Computed values

Within r²SCAN-L, Hf<sub>5</sub>Ta in P-62m is found to have a heat of formation of 0.08 eV atom⁻¹.
Within PBEsol, V2Se3 in R-3 is found to have a heat of formation of -0.72 eV atom⁻¹.
SrCo<sub>6</sub>As<sub>2</sub> in P4/mmm was studied in PBEsol, where its heat of formation equals -0.25 eV atom⁻¹.
VC in P6<sub>3</sub>/mmc (relaxed from the NiAs structure type) was studied in RPA@r²SCAN (remark: doubtful: it includes the strain energy of another functional's geometry), where its heat of formation equals -0.25 eV atom⁻¹. Experimentally, VC (NaCl-type, Fm-3m) has a formation enthalpy of -0.53 eV/atom.
Within rSCAN, PbSnSb<sub>2</sub>O<sub>8</sub> in C2/m (remark: doubtful: it includes the strain energy of another functional's geometry) is found to have a heat of formation of -1.48 eV atom⁻¹.
Fe<sub>3</sub>Al in Fm-3m was studied in r2SCAN (remark: doubtful), where its heat of formation equals -0.15 eV atom⁻¹. Experiment gives Fe3Al (Fm-3m) a formation enthalpy of -78 kJ/mol (assessed experimental data).
RuRhCo in P3m1 was studied in TM (remark: doubtful: it includes the strain energy of another functional's geometry), where its heat of formation equals 0.07 eV atom⁻¹.
Within PBEsol, stannite CuMn<sub>2</sub>InSe<sub>4</sub> is found to have a heat of formation of -0.35 eV atom⁻¹.
Within PBEsol, Cs<sub>2</sub>PbClI<sub>3</sub> in Immm is found to have a heat of formation of -1.42 eV atom⁻¹.
In6GaN6Sb in R3m was studied in PET-OMAD-S (machine-learned potential), where its heat of formation equals 0.02 eV atom⁻¹.
PbZnSbF in P4/nmm was studied in OFR2 (remark: doubtful: it includes the strain energy of another functional's geometry), where its heat of formation equals -0.86 eV atom⁻¹.
In<sub>3</sub>Ga<sub>2</sub>Sb<sub>4</sub>As in I-4m2 was studied in r²SCAN+D4 (remark: doubtful: it includes the strain energy of another functional's geometry), where its heat of formation equals -0.23 eV atom⁻¹.